First-principles data

compound; symmetry; case; theory; result; experimental value
anatase-type SnO2; I41/amd; in the ZrO2 lattice; HSE; calculated VBM–CBM gap 2.84 eV; unstrained SnO2 (rutile, P42/mnm): band gap 3.8 eV (powder, UV-vis-NIR diffuse reflectance)
In5GaTe2Se4; P3m1; under biaxial strain of +3.6% in the (0001) plane, other dimensions fixed; PBE+D3(BJ); ⟨σ_∥⟩ (tension positive) 2.470 GPa; -